Calculations on YScGa2N4 (space group #123) with DFT-r2SCAN yield a formation energy from the elements of -0.9 eV atom⁻¹.
With DFT-r2SCAN, we obtain for Sr2ScO3Cl (space group P4/nmm) (-1.5% uniaxial strain along [110]) a low-frequency dielectric constant of 23.
With DFT-r2SCAN, we obtain for InGaBi2 (space group #156) a formation energy from the elements of 0.0 eV atom⁻¹.
With DFT-HSE06, we obtain for RuRhAl2 (space group #123) a theoretical bandgap energy of 0.0 eV.
Calculations on Sc2Y (space group I4/mmm) with DFT-r2SCAN yield a basal-plane ρλ of 9.897 10⁻¹⁶ Ω m² and a ρλ figure of merit for c-axis transport of 14.71 10⁻¹⁶ Ω m².
Experiment gives WS2 (P63/mmc) a highest zone-centre phonon of 438 cm⁻¹ (at 300 K, by infrared reflectance, on a pressed pellet). With rev-vdW-DF2, we obtain for rhombohedral WS2 ([1-100]–[11-20] shear strain: +4.5%) (remark: without LO-TO splitting) an ω_max(Γ) of 426 1/cm.
With SCAN+rVV10, we obtain for CdPbSeTe (space group #156) an effective mass of electrons of 0.24 m₀.
With DFT-HSE06, we obtain for Li3HfZr2Se6 (space group #162) a theoretical bandgap energy of 0.0 eV.
With DFT-PBEsol, we obtain for In3As2Sb (space group #44) (remark: without LO-TO splitting) an ω_max(Γ) of 214 1/cm.
Calculations on Rb2LiIrO6 (space group #225) with MS0 yield a photon energy at which the absorption coefficient reaches 10 μm⁻¹ of 1.350 eV, a R at 589 nm of 53.91 %, a RI at 589 nm of 2.733, an extinction coefficient at 589 nm of 3.127, a RI at 193 nm of 2.378 and an extinction coefficient at 193 nm of 0.633.
Calculations on PdPt2Pb2 (space group R-3m) with DFT-r2SCAN yield a ρ of 14.30 g/cm3, an average nearest-neighbor distance ⟨d_NN⟩ of 2.760 Å, a unit cell dimension a of 4.215 Å, a length of lattice vector c of 20.62 Å and an average nearest-neighbor distance at the 6-coordinate Pb site of 2.820 Å.
Calculations on LaPbSOCl (space group #6) with DFT-PBEsol yield a maximum phonon frequency at Γ (simulation cell) of 432.1 1/cm.
Calculations on Rb2SeBr4I2 (space group #12) with evGW0@r²SCAN yield a theoretical minimum direct band gap of 3.265 eV.
Experiment gives Li2IrIn (Fm-3m) a volume of 17.01 Å³/atom (diffraction). Calculations on Li2IrIn (space group F-43m) with DFT-r2SCAN yield a volume of 15 Å3/atom.
With DFT-r2SCAN, we obtain for ZrV2Al2 (space group #127) a ρ of 5.087 g/cm3, an average nearest-neighbor distance ⟨d_NN⟩ of 2.614 Å, a unit cell dimension a of 7.201 Å, a length of lattice vector c of 3.110 Å and an average nearest-neighbor distance at the 6-coordinate V site of 2.641 Å.
With DFT-r2SCAN, we obtain for Ga3AsSb2 (space group P3m1) a formation energy from the elements of -0.3 eV atom⁻¹.
Calculations on Sc4Zr (space group #87) with DFT-PBEsol yield a formation energy from the elements of 0.0 eV atom⁻¹.
As measured, Hf2InC (P63/mmc) at ambient pressure has a resistivity of 19 μΩ cm (300 K). With DFT-PBEsol, we obtain for Hf2InC MAX phase (P = 16 GPa) an electron-phonon resistivity at 300 K of 10 micro-ohm cm.
Experiment gives unstrained PtS (P42/mmc) a band gap of 0.64 eV (thermal gap). Calculations on PtS (space group #131) ((100)-plane biaxial strain: -4.5%, cell clamped out of plane) with M11 yield a theoretical bandgap energy of 6.1 eV.
With MS1, we obtain for TiSi3C4 (space group #25) ((001) in-plane biaxial strain of +0.5%) an E(ε) − E(0) of 0.571 meV/atom and a mean in-plane stress σ_∥ (positive = tensile) of 1.730 GPa.
Calculations on SrAgAuGe2 (space group #119) with optPBE-vdW yield a volume of 22 Å3/atom.
Experiment gives Co2MnGa (Fm-3m) a highest zone-centre phonon of 260 cm⁻¹ (film, room-temperature infrared reflectance and transmittance). Calculations on Heusler Co2MnGa (+1.6% strain along the [110] axis, no transverse cell relaxation) with DFT-PBEsol (remark: without LO-TO splitting) yield an ω_max(Γ) of 270 1/cm.
Calculations on Ba2As (space group #225) with rSCAN yield a formation energy from the elements of -1.1 eV atom⁻¹.
Calculations on TlAsF4 (space group #5) with DFT-PBEsol yield a volume of 19 Å3/atom.